Simulation summary

When BiFeO3 (Pm-3m) is calculated with PET-OMat-S (machine-learned potential), the atomic volume is 12.2 Å3/atom. Experiment gives BiFeO3 (R3c) a volume of 12.36 Å³/atom (296 K, diffraction).
We ran GGA-PBEsol on trigonal Zn5Mg3S7Se (No. 156) (+2% biaxial strain in the (11-20) plane) and found that its atomic volume is 21.3 Å3/atom.
When wurtzite AlN (P63mc) is calculated with r²SCAN, the atomic volume is 10.4 Å3/atom. In experiments on it, the volume is 10.43 Å³/atom (diffraction).
When hexagonal BiZnPbCl (No. 187) (-1% biaxial strain in the (0001) plane) is calculated with rev-vdW-DF2, the atomic volume is 27.3 Å3/atom.
We ran GGA-PBE on tetragonal Co2GeSi (No. 123) and found that its atomic volume is 11.8 Å3/atom.
We ran GGA-PBE on MgZn2S2Se (P3m1) (at 3 GPa) and found that its atomic volume is 21.3 Å3/atom.
When rhombohedral AlGaScInS6 (No. 146) is calculated with GGA-PBE, the atomic volume is 20.1 Å3/atom.
We ran PBE+D3(BJ) on hexagonal VFeS2Se2 (No. 187) and found that its atomic volume is 17.3 Å3/atom.
We ran PET-OMat-S (machine-learned potential) on cubic NbLaBa2O6 (No. 225) and found that its atomic volume is 16.9 Å3/atom. Measurements on NbLaBa2O6 (C2/m) find a volume of 16.10 Å³/atom (diffraction).
We ran optB88-vdW on monoclinic PdTiSi2 (No. 11) (at 3 GPa) and found that its atomic volume is 15.1 Å3/atom.
When manganese aluminum boride MAB phase (-0.8% uniaxial strain along [100]) is calculated with GGA-PBE, the atomic volume is 9.0 Å3/atom. Experiment gives unstrained Mn2AlB2 (Cmmm) a volume of 9.35 Å³/atom (diffraction).
When rhombohedral GST124 (No. 166) is calculated with WC, the atomic volume is 29.6 Å3/atom.
When trigonal magnesium germanium nitride (No. 156) (-0.5% biaxial strain in the (0001) plane) is calculated with DFT-LDA, the atomic volume is 11.6 Å3/atom.
When rhombohedral rubidium hexafluoroarsenate (No. 148) is calculated with SevenNet-l3i5 (machine-learned potential), the atomic volume is 16.6 Å3/atom.
We ran DFT-LDA on ScCdSi (P-6m2) and found that its atomic volume is 17.8 Å3/atom.
We ran GGA-PBEsol on cubic Fe2Th (No. 227) (spins ferromagnetic) and found that its atomic volume is 15.8 Å3/atom. When Fe2Th (I4/mmm) is measured, the volume is 26.69 Å³/atom (diffraction).
When orthorhombic PtRu5NbTa (No. 25) is calculated with GGA-PBE, the atomic volume is 14.9 Å3/atom.
We ran GGA-PBE on tetragonal B12PbSi (No. 123) and found that its atomic volume is 10.4 Å3/atom.
We ran r²SCAN on tetragonal Zn4RbAs3 (No. 123) (-0.75% biaxial strain in the (001) plane) and found that its atomic volume is 22.2 Å3/atom. Experiment gives unstrained Zn4RbAs3 (P4/mmm) a volume of 22.52 Å³/atom (200 K, diffraction).
When SnGeSeS3 (P1) is calculated with SevenNet-0 (machine-learned potential), the atomic volume is 28.8 Å3/atom.
We ran rigid-ion Morse (force field) on Ba2ZrTiO6 (P4/mmm) (+3% biaxial strain in the (110) plane) and found that its atomic volume is 14.3 Å3/atom.
We ran SevenNet-l3i5 (machine-learned potential) on LiMg14MnO16 (P4/mmm) and found that its atomic volume is 9.6 Å3/atom.
We ran EAM (force field) on WMoAl10 (P312) (+1% biaxial strain in the (10-10) plane) and found that its atomic volume is 17.2 Å3/atom.
We ran RPBE on cubic Cd3Ge (No. 225) and found that its atomic volume is 23.5 Å3/atom.
We ran DFT-LDA on β-zinc diphosphate (No. 12) and found that its atomic volume is 10.5 Å3/atom. Measurements on Zn2P2O7 (C2/c) find a volume of 10.96 Å³/atom (diffraction).
We ran MACE-MPA-0 (machine-learned potential) on orthorhombic zinc germanium nitride (-1% biaxial strain in the (001) plane) and found that its atomic volume is 11.7 Å3/atom. In experiments on unstrained ZnGeN2 (Pna21), the volume is 11.40 Å³/atom (diffraction).
We ran DFT-LDA on monoclinic Zn5HgSe6 (No. 6) and found that its atomic volume is 23.3 Å3/atom.
We ran WC on hexagonal AlGa2N3 (No. 186) and found that its atomic volume is 11.2 Å3/atom.
We ran MACE-MPA-0 (machine-learned potential) on orthorhombic Zr2PbSrO6 (No. 25) and found that its atomic volume is 15.1 Å3/atom.
We ran PET-OMat-S (machine-learned potential) on monoclinic Al2GeSiO7 (No. 8) (-1.5% biaxial strain in the (001) plane) and found that its atomic volume is 10.6 Å3/atom.
When cubic gallium(III) arsenide is calculated with GFN1-xTB (tight binding), the atomic volume is 24.1 Å3/atom. As measured, it has a volume of 22.59 Å³/atom (diffraction).
When AlNi (P3m1) is calculated with GGA-PBE, the atomic volume is 12.9 Å3/atom. Measurements on AlNi (Pm-3m) find a volume of 11.96 Å³/atom (diffraction).